* rock-salt zirconium monocarbide: MACE-MPA-0 (machine-learned potential) compression modulus 277 GPa [experimental value: bulk modulus = 223.1 GPa]
* SnSiO4 (P-421m): r²SCAN+D3(BJ)-ATM Hill shear modulus 142.7 GPa, Hill Young's modulus E_H 359.5 GPa, single-crystal elastic constant C11 330.2 GPa, single-crystal elastic constant C12 183.3 GPa, single-crystal elastic constant C13 171.1 GPa
* inverse spinel Mg2SnO4 (Imma), +4.5% shear strain between [010] and [001]: HSE06@PBE calculated direct band gap 4.127 eV
* TiN (P63/mmc), -2% uniaxial strain along [11-20]: BLYP density of states within about 0.2 eV of the Fermi energy 0.559 states/eV per atom
* ordered GeS0.25Se0.5Te0.25 (Pm): LDA (remark: doubtful: it includes the strain energy of another functional's geometry) formation energy from the elements -0.2 eV per atom
* Hf5NbC6 (C2/m), +2.4% biaxial strain in the (001) plane: PBE calculated energy gap 0.0 eV
* CdSiCTe (P3m1): BLYP calculated energy gap 0.0 eV
* Sc2AlN3 (P-3m1): PBEsol calculated direct band gap 1.774 eV
* CoPdCu (P-3m1), -1.5% biaxial strain in the (0001) plane: SevenNet-0 (machine-learned potential) volume per atom 13 Å^3/atom
* V4Ag5 (I4/mmm), on the lattice of V4Zn5: LDA (VWN) density of states within about 0.2 eV of the Fermi energy 0.731 states/eV per atom
* Sn2Ge5Se7 (C2/m): SevenNet-l3i5 (machine-learned potential) volume per atom 24 Å^3/atom
* Ni2Cu3Co3 (P-6m2): EAM (force field) (remark: without LO-TO splitting) highest optical phonon frequency at Γ 299 cm-1
* ordered AgIn0.5Ga0.5Te2 (Ama2), -1% biaxial strain in the (001) plane: PET-OMAD-S (machine-learned potential) volume per atom 32 Å^3/atom
* SnSi2C3 (P3m1): PBE electron band mass 0.31 mₑ
* Nb2AsP (Pc), +3% biaxial strain in the (001) plane, other dimensions held: PBEsol energy difference ΔE with respect to the unstrained lattice 39.47 meV per atom, mean biaxial stress (tension positive) 12.32 GPa
* Ge2Si (P3m1): GFN1-xTB (tight binding) compression modulus 74 GPa
* ordered Ga0.25Al0.75N (P-43m), -2% biaxial strain in the (001) plane: PBE ε_s 9
* YSc2GaN4 (Cm), at 8 GPa: PET-OMat-S+D3(BJ) (machine-learned potential) volume per atom 11 Å^3/atom
* Ag2CO3 (P21/m), -1.6% uniaxial strain along [010]: r2SCAN largest O–ligand distance in the first coordination shell 1.302 Å, ⟨ε_⊥⟩ 0.623 %
* ordered W0.25Mo0.75N (P-3m1): PET-OMAD-S (machine-learned potential) single-crystal elastic constant C44 210.2 GPa
* NiPt (P-6m2): r2SCAN (remark: doubtful) average band velocity magnitude at E_F 3.008 10⁵ m/s
* zinc-blende SnC (F-43m): r2SCAN calculated direct band gap 0.973 eV
* YGaAl2N4 (P-42m), -1% uniaxial strain along [001]: PET-OMAD-S (machine-learned potential) volume per atom 12 Å^3/atom
* ZrNi4Sn (F-43m): PBEsol formation energy from the elements -0.4 eV per atom
* cubic CaTiO3 (Pm-3m), +2% biaxial strain in the (001) plane, other dimensions held: HSEsol calculated energy gap 3.2 eV [experimental value: unstrained CaTiO3 (Pnma): band gap = 3.2 eV (powder, 295 K, UV-vis absorption)]
* MgPbSSe (R3m): PET-OMAD-S (machine-learned potential) lowest Γ-point phonon frequency excluding acoustic modes (imaginary reported as negative) 71.88 cm-1
* ScPb2SbS6 (Fm-3m): PET-OMAD-S (machine-learned potential) lowest Γ-point phonon frequency excluding acoustic modes (imaginary reported as negative) -169.4 cm-1
* AgAsO2 (C2), +0.5% uniaxial strain along [001]: PBEsol energy difference ΔE with respect to the unstrained lattice 0.032 meV per atom, uniaxial stress (tension positive) 0.250 GPa
* Ga2SeS, sheet: LDA (remark: doubtful) E_vac − E_VBM 6.3 eV
* Au2In3Sb (R3m), -2.25% biaxial strain in the (0001) plane: PBEsol strain perpendicular to the (0001) plane 3.356 %
* CdNi2O4 (I4_1/amd): PBE+U largest atomic spin magnetic moment 1.290 μ_B
* ZrNb5N6 (Cmmm), at 12 GPa: optB88-vdW density of states within about 0.4 eV of the Fermi energy 0.461 states/eV per atom